Heusler TiNi2Al by HSE06 => min. optical phonon freq. at Γ (imag. as negative) 75.56 cm^-1
Pb3MgS3Se (R3m) by r2SCAN => min. optical phonon freq. at Γ (imag. as negative) 37.44 cm^-1
T-yttrium orthoniobate by LDA => calculated E_g 3.84 eV; vs lab value: YNbO4 (monoclinic fergusonite, C2/c): band gap = 4.55 eV (powder, UV-vis diffuse reflectance)
gamma′-gallium(II) selenide by GLLB-SC => calculated E_g 1.66 eV; vs lab value: GaSe (P-6m2): band gap = 1.94 eV (band-edge photoluminescence peak)
ordered Mg0.5Cd0.5F2 (I41md) by PET-MAD-S 1.6 (machine-learned potential) => speed of sound (shear waves, polycrystal) 2.478 km/s, Debye temperature from elastic constants 353.5 K
Bi2Se2IBr (Pm) by rVV10 => atomic volume 34.3 A^3/atom
RuSn (Pm-3m) by r2SCAN => Voigt–Reuss–Hill shear modulus 65.79 GPa, isotropic Young's modulus in the Voigt–Reuss–Hill (VRH) scheme 177.0 GPa, C11 330.9 GPa, C12 120.8 GPa, C44 47.66 GPa, frequency of the highest optical mode at Γ in the computed cell 222.7 cm^-1
Co2NiPt3Cu6 (C2/m) by PBEsol+DMFT => maximum PM-phase persistent d-shell moment 1.513 μB, largest unscreened (instantaneous) d-shell local moment 1.836 μB, mass enhancement m*/m 4.521